First-principles data

* ordered Zr₀.₅Ti₀.₅Te₂ (No. 10), +1.2% biaxial strain parallel to (100): rVV10 volume 30 Å³/atom
* ordered Ga₀.₄Al₀.₆N (No. 139), shear strain of +3.6% between the [110] and [001] directions: HSE06+BSE binding energy of the lowest direct exciton 0.275 eV, energy of the lowest bright exciton 3.780 eV, refractive index at 589 nm with excitons 2.381
* calcium silver sulfide (CaAg₂S₄) (No. 88): GGA-PBEsol volume 21 Å³/atom
* ordered SbNTe₀.₅Se₀.₅ (No. 2): HSE06+D3(BJ) (remark: doubtful: the cell isn't fully relaxed) volume 31 Å³/atom
* ordered AlP₀.₇₅Sb₀.₂₅ (No. 156): HSE energy of formation -0.5 eV/atom
* LuIr4Au (F-43m): mBEEF density of states within about 0.2 eV of the Fermi level 1.043 states/eV per atom
* intermetallic BaCdGa₃ (No. 119): PET-MAD-S 1.6 (machine-learned potential) bulk modulus 46 GPa
* intermetallic HfGaAl₂ (No. 123): LDA (remark: doubtful) mean Fermi velocity 7.479 10⁵ m/s
* orthorhombic SrCuO₂, shear strain of +2.4% between the [010] and [001] directions: GGA-PBEsol (remark: without LO-TO splitting) top optical phonon 578 cm-1; vs lab value: unstrained SrCuO2 (Cmcm): highest zone-centre phonon 580 cm⁻¹ (single crystal, polarized far-infrared reflectivity fit)
* barium gold zinc arsenide (Ba₃Au₂Zn₂As₄) (No. 164), -1.5% uniaxial deformation along [1-100]: GGA-PBEsol lowest optical phonon at the zone centre (negative if imaginary) 31.53 cm⁻¹
* ordered GeS₁.₅Te₀.₅ (No. 156): r2SCAN+rVV10 energy of formation -0.2 eV/atom
* elpasolite Rb₂NaInF₆: GGA-PBEsol volume 16 Å³/atom